r2SCAN meta-GGA run on LiNi2FeO4 (P4/mmm) finished: calculated smallest valence-to-conduction band separation at the same k-point = 0.89 eV
DFT (PBE) run on CsAu (Fm-3m) finished: calculated smallest valence-to-conduction band separation at the same k-point = 2.24 eV
r2SCAN0 run on NaGaF4 (I41/a) finished: calculated smallest valence-to-conduction band separation at the same k-point = 9.40 eV, crystallographic density Dx = 3.89 g/cm^3, energy above the lowest-energy combination of other phases = 49 meV atom⁻¹
HSE06 hybrid DFT run on KReO4 (I41/a) finished: calculated smallest valence-to-conduction band separation at the same k-point = 5.87 eV, crystallographic density Dx = 4.50 g/cm^3; vs measured: density 4.68 g/cm³ (tetragonal)
HSE06 hybrid DFT run on NaAg2PO4 (I-42m) finished: calculated smallest valence-to-conduction band separation at the same k-point = 3.09 eV, crystallographic density Dx = 5.09 g/cm^3, energy above the lowest-energy combination of other phases = 26 meV atom⁻¹
HSE06 hybrid DFT run on CuBe2BS4 (Pmn21) finished: calculated smallest valence-to-conduction band separation at the same k-point = 3.85 eV
r2SCAN+U run on FeP2O6 (I-42m) finished: calculated smallest valence-to-conduction band separation at the same k-point = 3.21 eV
r2SCAN+rVV10 run on NaBiS2 (R-3m) finished: calculated smallest valence-to-conduction band separation at the same k-point = 1.91 eV; vs measured: NaBiS2 (alloy, Fm-3m): band gap 1.4 eV (nanostructure, optical absorption)
HSE06 hybrid DFT run on ScAl(BO3)2 (R-3) finished: calculated smallest valence-to-conduction band separation at the same k-point = 6.75 eV
DFT (PBE) run on rutile-type MnF2 finished: calculated smallest valence-to-conduction band separation at the same k-point = 2.30 eV; vs measured: band gap 9.0 eV (rutile)
DFT (PBE) run on 2H-BaNiO3 (P63/mmc) finished: calculated smallest valence-to-conduction band separation at the same k-point = 1.25 eV
HSE06 hybrid DFT run on SrGa2N2 (P63/mmc) finished: calculated smallest valence-to-conduction band separation at the same k-point = 1.83 eV